DFT results

[HSE06] rock-salt CdS, substitutional strontium on the cadmium site (Sr_{Cd}), 1 in 16: theoretical largest E_g near the Fermi energy = 1.180 eV, theoretical E_gap (HOMO-LUMO) = 1.180 eV; vs measured: undoped CdS (wurtzite, zincblende): band gap 2.42 eV (300 K, direct)
[HSE06+D3(BJ)] hexagonal ZnIn2S4 in No. 164, substitutional lead on the indium site (Pb_{In}) (6-fold site), 1 in 12 (remark: doubtful): theoretical largest E_g near the Fermi energy = 0.517 eV, theoretical E_gap (HOMO-LUMO) = 0.517 eV, total magnetization of the cell = 1 Bohr magnetons; vs measured: undoped ZnIn2S4 (phase not stated): band gap 2.6 eV (single crystal, photoelectric measurements)
[HSE06] Be3 Te7 Zn4 in No. 160, neutral vacancy on the tellurium sublattice (V_{Te}) (site 3 of 7), 42-atom cell: theoretical largest E_g near the Fermi energy = 1.598 eV, theoretical E_gap (HOMO-LUMO) = 1.598 eV
[HSE06] calciotantite (CaTa4O11), substitutional zirconium on the tantalum site (Zr_{Ta}) (site 2 of 2), 1 in 8: theoretical largest E_g near the Fermi energy = 2.965 eV, theoretical E_gap (HOMO-LUMO) = 1.968 eV, total magnetization of the cell = 1 Bohr magnetons, max. atomic spin moment m_s = 0.442 Bohr magnetons; vs measured: undoped CaTa4O11 (P6322): band gap 4.5 eV (optical transmission)
[HSE12] C2 Co3 O10 Se2 in No. 12: theoretical largest E_g near the Fermi energy = 3.956 eV, theoretical E_gap (HOMO-LUMO) = 3.956 eV, max. atomic spin moment m_s = 2.722 Bohr magnetons
[HSE06] chalcopyrite CuGaTe2 in No. 122, substitutional vanadium on the copper site, 1 in 10 (remark: doubtful): theoretical largest E_g near the Fermi energy = 0.603 eV; vs measured: undoped CuGaTe2 (chalcopyrite, I-42d): band gap 1.23 eV
[PBEsol] In2GaAl3Sb6 in P1: theoretical largest E_g near the Fermi energy = 0.545 eV, theoretical E_gap (HOMO-LUMO) = 0.545 eV
[BLYP] In1 N4 Sc2 Y1 in No. 12, neutral vacancy on the nitrogen sublattice (V_{N}) (next to 1 In, 4 Sc and 1 Y), 32-atom cell: theoretical largest E_g near the Fermi energy = 0.761 eV, theoretical E_gap (HOMO-LUMO) = 0.000 eV
[HSE06] LiAuP2 in C2/m, Sb substituting for P, 8.33% Sb: theoretical largest E_g near the Fermi energy = 0.734 eV, theoretical E_gap (HOMO-LUMO) = 0.734 eV
[HSE06] PbTi3O7 in P21/m: theoretical largest E_g near the Fermi energy = 3.409 eV, theoretical E_gap (HOMO-LUMO) = 3.409 eV
[HSE06] O2 Sr1 in No. 63, substitutional sodium on the strontium site (Na_{Sr}), 1 in 16: theoretical largest E_g near the Fermi energy = 2.953 eV, theoretical E_gap (HOMO-LUMO) = 1.419 eV, total magnetization of the cell = 1 Bohr magnetons, max. atomic spin moment m_s = 0.340 Bohr magnetons
[HISS] Al1 Gd3 Mg1 S7 in No. 173: theoretical largest E_g near the Fermi energy = 3.796 eV, theoretical E_gap (HOMO-LUMO) = 3.796 eV, max. atomic spin moment m_s = 7.017 Bohr magnetons
[r²SCAN+rVV10] orthorhombic MgSiN2 in No. 33: theoretical largest E_g near the Fermi energy = 4.753 eV, theoretical E_gap (HOMO-LUMO) = 4.753 eV; vs measured: band gap 5.6 eV (X-ray emission and absorption)
[HSE06] Li2MnI5 in Cm, neutral Li vacancy, 32-atom cell: theoretical largest E_g near the Fermi energy = 1.889 eV, total magnetization of the cell = 15 Bohr magnetons, max. atomic spin moment m_s = 4.258 Bohr magnetons
[LDA] kotoite-type Mn3B2O6 (remark: not the ground state): theoretical largest E_g near the Fermi energy = 0.972 eV, theoretical E_gap (HOMO-LUMO) = 0.972 eV
[WC] Pb4SnSe2Te3 in Imm2, neutral Te vacancy (site 3 of 3), 30-atom cell: theoretical largest E_g near the Fermi energy = 0.245 eV, theoretical E_gap (HOMO-LUMO) = 0.245 eV